First-principles data

When unstrained YSe (Fm-3m) is measured, the volume is 23.19 Å³/atom (diffraction). LDA gives rock-salt YSe in Fm-3m (-1.2% biaxial strain in the (001) plane) a volume of 21.9 Å³ per atom. In the lab, Sb (Pm-3m) shows a volume of 31.55 Å³/atom (diffraction). PBE predicts that Sb in Pm-3m has a volume of 29.8 Å³ per atom. MACE-MPA-0+D3(BJ) (machine-learned potential) predicts that Al₂GaN₃ in P3m1 has a volume of 10.8 Å³ per atom. LDA predicts that Pd₂BaCSe in P4mm (ε_biax = -1% in the (100) plane) has a volume of 18.2 Å³ per atom. PBE predicts that Co₂Pt₄Ge₃ in Amm2 (ε_biax = +0.5% in the (001) plane) has a volume of 14.6 Å³ per atom. PET-OMAD-S (machine-learned potential) predicts that Zr₃HfO₈ in Amm2 (+1% axial strain in the [100] direction) has a volume of 11.1 Å³ per atom. r²SCAN+rVV10 gives V₂W₂S₅Te₃ in Cm a volume of 20.5 Å³ per atom. PBE+U predicts that MgEuLaCu11 in Pmc21 has a volume of 15.9 Å³ per atom. Experiment gives unstrained Re (P63/mmc) a volume of 14.71 Å³/atom (diffraction). PET-OMat-S (machine-learned potential) gives hcp Re (-0.8% axial strain in the [1-100] direction) a volume of 15.0 Å³ per atom. PBE predicts that Li₂KBN₂ in I4/mmm has a volume of 11.9 Å³ per atom. PBEsol gives TiIrO4 in P21/c (-1% uniaxial strain along [001]) a volume of 10.5 Å³ per atom. PET-OMAD-S (machine-learned potential) gives Ti₂C in Fd-3m a volume of 13.0 Å³ per atom. In the lab, unstrained YAlO3 (P63/mmc) shows a volume of 12.34 Å³/atom (diffraction). PET-OMat-S (machine-learned potential) gives YAlO3 in R-3c (-1.5% biaxial strain in the (0001) plane) a volume of 10.1 Å³ per atom. MACE-MPA-0 (machine-learned potential) gives NbTaK₂O₆ in P4/mmm a volume of 13.2 Å³ per atom. Experiment gives unstrained SnF2 (P212121) a volume of 18.11 Å³/atom (diffraction). PBE gives SnF2 in P41212 (+1.6% uniaxial strain along [100]) (remark: doubtful) a volume of 20.1 Å³ per atom. rSCAN predicts that LaFe2P2 in I4/mmm (at 2.5 GPa) has a volume of 15.6 Å³ per atom. PBEsol gives Co₆MoW in P-6m2 (at a pressure of 2.5 GPa) a volume of 11.0 Å³ per atom. PET-OMat-S (machine-learned potential) gives MoTiSi₄ in Amm2 a volume of 14.2 Å³ per atom. Experimentally, SiO2 (P3121) has a volume of 12.58 Å³/atom (diffraction). BKS (force field) gives SiO₂ in Pna2₁ (remark: doubtful) a volume of 14.9 Å³ per atom. PET-MAD-S 1.6+D3(BJ) (machine-learned potential) predicts that NbTaO₅ in Pm has a volume of 13.7 Å³ per atom. PBE+D3(BJ) gives MoWS₂Se₂ in P-6m2 (ε_biax = -3% in the (0001) plane) a volume of 17.6 Å³ per atom. PBE+D3(BJ) gives Ga₅In₃Te₃Se₅ in P3m1 (ε_biax = -1.5% in the (0001) plane) a volume of 27.6 Å³ per atom. PBEsol predicts that PtPd2NiSi2 in P3m1 has a volume of 14.1 Å³ per atom. PBEsol predicts that GaAgSeTe in P3m1 has a volume of 27.5 Å³ per atom.